Computed values

MACE-MPA-0 (machine-learned potential) predicts that tetragonal FePtCu₂ (I4̄m2) (remark: without LO-TO splitting) has a highest Γ-point phonon frequency of 217 cm^-1.
PBEsol predicts that rhombohedral KReBr₆ (R3̄) (ε_biax = -1% in the (0001) plane) has an electronic DOS in a window of about ±0.2 eV centered on the Fermi energy of 0.528 states/eV per atom, a spin polarization near EF of 99.71 %, a highest spin moment of any atom of 1.443 μB, a strain energy of 0.784 meV/atom and a mean in-plane stress σ∥ (positive = tensile) of -0.297 GPa.
WC predicts that rhombohedral SrPd₂In (R3̄m) has an electronic DOS in a window of about ±0.2 eV centered on the Fermi energy of 0.491 states/eV per atom.
r2SCAN+D4 gives C10H24Cu2N4O8 (P-1) (remark: not the ground state; doubtful) a harmonic average of the effective mass of holes over crystal directions of 3.517 m₀.
PBEsol predicts that KAg2AuS2 (C2/c) has a volume of 26 Å^3/atom.
PET-MAD-S 1.6+D3(BJ) (machine-learned potential) gives ZnHg3Se2Te2 (Cmm2) (remark: without LO-TO splitting) a highest Γ-point phonon frequency of 204 cm^-1.
PBEsol predicts that orthorhombic Zn₃SSeTe (Imm2) (-3% uniaxial strain parallel to [010]) has a harmonic average of the effective mass of holes over crystal directions of 0.223 m₀, a strain energy of 5.549 meV/atom and a stress along the uniaxial loading direction (positive for tension) of -2.530 GPa.
HSE06 gives monoclinic ordered GeSe₀.₂₅Te₀.₇₅ (Cm) a calculated smallest direct gap of 1.020 eV.
r2SCAN gives orthorhombic TiNb₃C₄ (Pmm2) a formation energy per atom of -0.4 eV per atom.
SevenNet-l3i5+D3(BJ) (machine-learned potential) gives tausonite (SrTiO₃) a formation energy per atom of -3.2 eV per atom. Experiment gives it a formation enthalpy of -3.463 eV/atom (298 K, Kubaschewski's thermochemical tables).
r2SCAN gives tetragonal Cu₂ZnGaTe₄ (I4̄) a volume of 27 Å^3/atom.
Stillinger-Weber (force field) predicts that monoclinic ordered Cd₀.₂₅Hg₀.₂₅Zn₀.₅S (Pm) has a K0 of 72 GPa.
LDA predicts that tetragonal PbSiAs₂ (I4̄2d) has a volume of 24 Å^3/atom.
HSE06 predicts that cubic W₃Ge (Pm3̄n) has an electronic DOS in a window of about ±0.2 eV centered on the Fermi energy of 0.361 states/eV per atom.
HSE06+D3(BJ) predicts that monoclinic WReS₂Te₂ (Cm) (at a pressure of 6 GPa) has an electronic DOS in a window of about ±0.4 eV centered on the Fermi energy of 0.122 states/eV per atom.
PBEsol predicts that orthorhombic Ga₂AlSb₃ (F222) has a volume of 23 Å^3/atom.